DFT results

Compound  Symmetry  Case  Method  Remark  Magnetic moment per atom [μ_B/atom]  expt.
tetragonal GaZn₂EuSi  I4mm  -  r²SCAN+SOC  -  1.36  -
stannite-type SnMnCu₂S₄  -  ε_biax = +1.5% in the (110) plane  BEEF-vdW  -  0.62  unstrained SnMnCu2S4 (I-42m): saturation moment per atom = 0.5875 μB (in a saturating field, 1.4 K, vibrating-sample magnetometry)
orthorhombic Ni₂Co₂AgNb  Imm2  -  BEEF-vdW  -  0.31  -
monoclinic Pt₃Co  C2/m  -  GGA-PBEsol  -  0.70  Co0.25Pt0.75 (Pm-3m): saturation moment per atom = 0.61 μB
MnAu5  P-62m  at 6 GPa  PBEsol+SOC  -  0.71  -
β-Co₂As₂O₇  -  -  optB88-vdW+U  -  0.55  -
Mn4Fe  I4/m  at 6 GPa  r²SCAN  doubtful: it relaxed to a cell whose proportions differ from the given one's by over 8%  1.39  -
trigonal WVSe₃Te  P3m1  keeping the TaWSe₃Te lattice  r²SCAN+D3(BJ)  -  0.17  -
orthorhombic VWTe₄  Amm2  -  HSE  -  0.17  -
inverse Heusler Fe2CoSi  F-43m  +1.5% biaxial strain in the (001) plane, other dimensions held  HSE  doubtful: the run may have ended in a false, metastable or unconverged electronic or spin state  1.69  unstrained Fe2CoSi (F-43m): saturation moment per atom = 1.22 μB (polycrystal, 5 K, SQUID magnetometry at 5 T)
tetragonal NiCoTe₂O₂  P4mm  -  r²SCAN  -  0.17  -
hexagonal VHfSe₂Te₂  P-6m2  keeping the HfMoSe₂Te₂ lattice  rVV10  -  0.18  -